Calculated properties

DFT-PBEsol predicts that Ta2Nb2N5 in Cm has a calculated band gap of 0.00 eV. Measurements on MgO2 (Pa-3) find an optical gap of 4.41 eV (nanostructure, UV-Vis absorption). DD-r2SCANH gives Lu_Mg in pyrite-type MgO2 (1/16 substitution) a calculated widest gap near the Fermi level of 5.884 eV, a calculated gap between filled and empty levels of 0.000 eV, a net spin moment of the cell of 1 μB and a largest spin moment on one atom of 0.088 μB.